Simulation summary

| formula | space group | case | functional | remark | result | experimental value |
|---|---|---|---|---|---|---|
| 1T-NbTe2 | P-3m1 | -1.6% uniaxial strain along [11-20] | HSE06+D3(BJ) | - | volume 23.9 Å³/atom | unstrained NbTe2 (C2/m): volume = 26.20 Å³/atom (diffraction) |
| Zr2NiSbP | P63/mmc | - | PBEsol+DMFT | - | largest lasting moment of a d shell in the paramagnet 0.018 μB; largest instantaneous moment of a d shell 0.985 μB; mass enhancement of the quasiparticles 1.035 | - |
| SrZnSi | Pnma | - | DFT (PBEsol) | - | density of states within about 0.4 eV of the Fermi level 0.222 states/eV per atom | - |
| CoCu₆ | R-3m | - | PBEsol+DMFT | - | largest lasting moment of a d shell in the paramagnet 0.905 μB; largest instantaneous moment of a d shell 1.613 μB; mass enhancement of the quasiparticles 2.248 | - |
| HfTiS3Se | Cm | - | r2SCAN+D3(BJ) | doubtful | electron effective mass 0.56 m_e | - |
| ZrRu₅Si₄ | P4/mmm | - | MACE-MPA-0 (machine-learned potential) | - | volume 13.6 Å³/atom | - |
| ordered Mo₀.₂₅W₀.₇₅Te₂ | Pm | - | HSE06+D3(BJ) | - | density of states within about 0.4 eV of the Fermi level 0.154 states/eV per atom | - |
| carbon dioxide (CO₂) | Pa-3 | at p = 2 GPa | HSE06+D3 | - | volume 13.0 Å³/atom | CO2 (Pa-3) at ambient pressure: volume = 14.82 Å³/atom (150 K, diffraction) |
| Fe₄IrAl₅ | P4/mmm | -0.8% biaxial strain parallel to (001) | MGGAC | - | magnetic moment 0.71 μB/atom | - |
| HfSe3 | P21/m | -3% biaxial strain in the (001) plane, other dimensions held | rev-vdW-DF2 | - | reflectance at 589 nm 34.94 %; refractive index at 589 nm 2.577; extinction coefficient at 589 nm 1.746; refractive index at 193 nm 1.782; extinction coefficient at 193 nm 2.216 | - |
| ZnTi₂O₄ | Fd-3m | -2% biaxial strain parallel to (111) | DFT (PBEsol) | - | volume 10.5 Å³/atom | - |
| MnFe₂Pt₂Pd | P4/mmm | - | DFT (r2SCAN) | - | volume 14.2 Å³/atom | - |
| VAu | P4/mmm | - | AM05 | - | density of states within about 0.2 eV of the Fermi level 1.322 states/eV per atom; mean Fermi velocity 3.342 10⁵ m/s | - |
| YMnCuSb₂ | I-4m2 | - | SevenNet-0 (machine-learned potential) | not the ground state | formation energy -0.35 eV/atom | - |
| Sn₂PtTe₆ | P-3m1 | -2.4% biaxial strain parallel to (10-10) | r2SCAN+rVV10 | - | density of states within about 0.2 eV of the Fermi level 0.355 states/eV per atom; mean in-plane stress, positive in tension -1.473 GPa | - |
| ordered W₀.₂₅Mo₀.₇₅N | C2/m | uniaxially strained by -1% along [001] | DFT (r2SCAN) | - | density of states within about 0.2 eV of the Fermi level 0.421 states/eV per atom; energy relative to the unstrained cell 1.610 meV/atom; uniaxial stress, positive in tension -4.722 GPa | - |